Calculated properties

We ran vdW-DF3-opt2 on GdNO₅H₂ in P2₁, no. 4 and found that its spin magnetic moment μ_S on the gadolinium atom is 6.84 Bohr magnetons.
When ZnGd₂BaO₅ in Pnma, no. 62 is calculated with revPBE+D3, the spin magnetic moment μ_S on the gadolinium atom is 6.80 Bohr magnetons.
We ran AM05 on InGdBa₂Se₅ in Cmc2₁, no. 36 and found that its spin magnetic moment μ_S on the gadolinium atom is 6.88 Bohr magnetons.
We ran BLYP on Gd4GaSbS9 in Aea2 and found that its spin magnetic moment μ_S on the gadolinium atom is 6.88 Bohr magnetons.
We ran HSEsol on CsGdCdSe3 in Cmcm and found that its spin magnetic moment μ_S on the gadolinium atom is 7.01 Bohr magnetons.
When B1 GdN is calculated with r2SCAN+rVV10, the spin magnetic moment μ_S on the gadolinium atom is 6.92 Bohr magnetons. In experiments on GdN (Fm-3m), the ordered moment is 7 μB (film, 79.4 nm, for Gd, SQUID saturation magnetisation).
We ran BEEF-vdW on GdAs in Fm-3m and found that its spin magnetic moment μ_S on the gadolinium atom is 6.93 Bohr magnetons.
When GdIr2 in Fd-3m is calculated with PBE+D3, the spin magnetic moment μ_S on the gadolinium atom is 6.98 Bohr magnetons.